Computed values

formula & symmetry & case & functional & remark & result & experiment \\
\hline
Ca$_{2}$ZnSb$_{2}$ & C2/m & - & DFT-LDA & - & density of states within about 0.2 eV of the Fermi energy 0.167 states/eV per atom & - \\
IrSnTe$_{4}$ & P2/m & - & SCAN & doubtful: it includes the strain energy of another functional's geometry & E$_{f}$ -0.3 eV per atom & - \\
MgCd$_{5}$Se$_{2}$Te$_{4}$ & P3m1 & - & DFT (r2SCAN) & - & Debye temperature (elastic) 169.4 K & - \\
SrGaTaS$_{5}$ & C2/c & - & MACE-MPA-0 (machine-learned potential) & - & softest optical mode frequency at q = 0 (negative if unstable) -46.08 cm⁻¹ & - \\
SeO$_{2}$ & Pmc2$_{1}$ & -1% biaxial strain in the (010) plane & rev-vdW-DF2 & doubtful: it relaxed to a cell whose proportions differ from the given one's by over 8% & lowest photon energy hν with α ≥ 10 μm⁻¹ 3.829 eV; power reflection coefficient at 589 nm 16.73 %; refractive index at 589 nm 2.385; extinction coefficient k at 589 nm 0.000; refractive index at 193 nm 1.792; extinction coefficient k at 193 nm 1.593 & unstrained SeO2 (P42/mbc): refractive index 1.76 (at 589 nm) \\
LaCrC2 & Amm2 & at 8 GPa & PBEsol+SOC & doubtful: the average over energy may be far from the value at the Fermi level itself, and can even change the other way & density of states within about 0.2 eV of the Fermi energy 0.398 states/eV per atom & - \\
Y$_{6}$CP$_{2}$S$_{3}$ & C2/m & +4.5% shear strain between [100] and [010] & DFT (PBEsol) & - & density of states within about 0.4 eV of the Fermi energy 0.249 states/eV per atom; strain energy per atom 6.858 meV atom⁻¹; tangential stress 2.398 GPa & - \\
ordered SnCdS$_{1.5}$Se$_{0.5}$ & Pmm2 & on the lattice of Pb2Cd2S3Se & CAM-B3LYP & - & calculated lowest direct bandgap 3.738 eV; median photon energy of the optical transitions 7.668 eV & - \\
B8P6SbAs & Amm2 & -3.6% uniaxial strain along [001], other dimensions held & GW (G0W0@r²SCAN) & - & calculated lowest direct bandgap 1.443 eV & - \\
HfZr2NbTe8 & P2/m & - & HSE06+D3(BJ) & - & E$_{f}$ -0.9 eV per atom & - \\
USbTe & P4/nmm & - & PBEsol+SOC & - & density of states within about 0.2 eV of the Fermi energy 1.770 states/eV per atom; largest on-site spin moment 1.968 Bohr magnetons; magnitude of the largest atomic orbital magnetic moment 2.945 Bohr magnetons & ordered moment 1.93 μB (tetragonal P4/nmm, single crystal, for U, magnetization) \\
MgNi$_{2}$B$_{2}$ & I4/mmm & - & hybrid DFT (HSE06) & without LO-TO splitting & highest-frequency Γ mode without LO–TO splitting 715 cm⁻¹ & - \\
CsRhS2 & R3m & - & DFT (r2SCAN) & - & E$_{f}$ -0.9 eV per atom & - \\
CoNi$_{5}$ & P4/mmm & +1.5% biaxial strain in the (001) plane & DFT (PBEsol) & - & density of states within about 0.2 eV of the Fermi energy 1.415 states/eV per atom; spin polarization around the Fermi energy -76.56 %; largest on-site spin moment 1.723 Bohr magnetons; strain energy per atom 4.469 meV atom⁻¹; average in-plane stress (σ$_{xx}$ + σ$_{yy}$)/2 (tensile > 0) 4.284 GPa & - \\
Pb5HgS6 & C2/m & +0.8% biaxial strain in the (001) plane & hybrid DFT (HSE06) & - & distance from Pb to its farthest first-shell neighbor 3.177 Å; ε$_{⊥}$ (normal to the (001) plane) -0.822 % & - \\
Sr$_{2}$GeO$_{2}$S$_{2}$ & C2/m & on the lattice of Sr2SnO2S2 & DFT (PBEsol) & - & bulk modulus 46 GPa & - \\